Simulation summary

1. monoclinic SnInCu$_{10}$ (#12): hybrid DFT (HSE06) average volume per atom 13.6 Å³/atom
2. tetragonal ordered In$_2$Sb$_{0.5}$P$_{0.5}$Bi (#82): DFT (PBEsol) average volume per atom 33.5 Å³/atom
3. LiAg3O2 (Amm2): HISS average volume per atom 14.0 Å³/atom [experiment: LiAg3O2 (Ibam): volume = 14.10 Å³/atom (diffraction)]
4. tetragonal ordered Mg$_{0.5}$Zn$_{0.5}$Se (#122): PET-OMAD-S (machine-learned potential) average volume per atom 24.2 Å³/atom
5. rhombohedral AlYSe$_3$ (#160): r2SCAN+D3(BJ) average volume per atom 24.6 Å³/atom
6. orthorhombic Cu$_2$RaCl$_6$ (#71): HSEsol (remark: doubtful: it relaxed to a cell whose proportions differ from the given one's by over 8%) average volume per atom 24.4 Å³/atom
7. trigonal SnCaSeO$_6$ (#149): PBEsol+D3(BJ) average volume per atom 12.6 Å³/atom
8. ZrPd2Sn (Fm-3m): LAK average volume per atom 19.0 Å³/atom
9. cubic ordered Mg$_{0.75}$Zn$_{0.25}$Te (#215), (111)-plane biaxial strain: +4.5%: WC average volume per atom 33.5 Å³/atom
10. monoclinic ordered Zr$_{0.5}$Ti$_{0.5}$Te$_2$ (#12), under 3 GPa: DFT-LDA average volume per atom 25.4 Å³/atom
11. triclinic GaAsSSe$_3$ (#1): r2SCAN0 average volume per atom 26.6 Å³/atom
12. rhombohedral PtNi (#166), (10$\bar{1}$0)-plane biaxial strain: +2.25%: DFT (PBEsol) average volume per atom 13.4 Å³/atom
13. MgHg3Se2Te2 (P3m1), at 8 GPa: DFT (r2SCAN) average volume per atom 28.0 Å³/atom
14. orthorhombic KC (#71): hybrid DFT (HSE06) average volume per atom 26.4 Å³/atom [experiment: KC (C2/m): volume = 32.07 Å³/atom (diffraction)]
15. tetragonal Mg$_4$PbSeTe$_4$ (#139), under 6 GPa: hybrid DFT (HSE06) average volume per atom 24.3 Å³/atom
16. monoclinic InSbS$_4$ (#10): MACE-MPA-0+D3(BJ) (machine-learned potential) (remark: doubtful: it relaxed to a cell whose proportions differ from the given one's by over 8%) average volume per atom 21.7 Å³/atom
17. rhombohedral GaIrCaSi (#160): DFT (r2SCAN) average volume per atom 19.7 Å³/atom
18. AlB3As4 (R3m): SevenNet-0 (machine-learned potential) average volume per atom 15.8 Å³/atom
19. cubic AgPt$_4$Y (#216): MS-B86bl average volume per atom 17.5 Å³/atom
20. FeCo4Ge3 (P4/mmm): PET-OMat-S (machine-learned potential) average volume per atom 12.3 Å³/atom
21. tetragonal ScAgSe$_2$ (#122): DFT (PBEsol) average volume per atom 26.6 Å³/atom
22. monoclinic NaS (#12): vdW-DF-cx average volume per atom 21.5 Å³/atom [experiment: NaS (R-3m): volume = 26.23 Å³/atom (diffraction)]
23. tetragonal ZrTiGe (#129): MS0 average volume per atom 18.3 Å³/atom
24. GeSi5 (Imm2), -1.5% uniaxial strain along [010]: DFT (PBEsol) average volume per atom 20.3 Å³/atom